corundum V₂O₃
functional: DFT (PBEsol)
volume: 9.4 A^3/atom
expt.: volume = 9.91 Å³/atom (diffraction)

chalcopyrite-type ZnGeP₂
functional: PET-OMat-S+D3(BJ) (machine-learned potential)
volume: 19.7 A^3/atom
expt.: volume = 20.05 Å³/atom (diffraction)

Ge7C (P-43m)
functional: DFT (PBE)
volume: 20.6 A^3/atom

S1 Se1 Sn1 (Cm)
functional: PET-OMat-S+D3(BJ) (machine-learned potential)
volume: 24.3 A^3/atom

lead tin oxide (PbSn₃O₄) (Amm2)
functional: SevenNet-0+D3(BJ) (machine-learned potential)
volume: 18.0 A^3/atom

Ga-Ta compound Ga₂Ta₃ (P4/mbm)
functional: PET-OMAD-S (machine-learned potential)
volume: 16.2 A^3/atom

Pt1 S1 Se2 Si1 Te1 (Cm)
functional: PBE+D3(BJ)
volume: 21.0 A^3/atom

Tc (Fm-3m)
functional: AM05
volume: 14.0 A^3/atom
expt.: Tc (P63/mmc): volume = 14.30 Å³/atom (diffraction)

C2 Si1 (P3̄m1)
functional: PET-OMat-S (machine-learned potential)
volume: 9.2 A^3/atom

Ni-Ag-Al compound NiAgAl₃ (P3m1)
functional: EAM (force field)
volume: 17.1 A^3/atom

Sn3Si5 (Amm2)
functional: DFT (r2SCAN)
volume: 25.1 A^3/atom

SiC3 (Fmm2)
functional: MEAM (force field)
remark: doubtful: it relaxed to a cell whose proportions differ from the given one's by over 8%
volume: 7.7 A^3/atom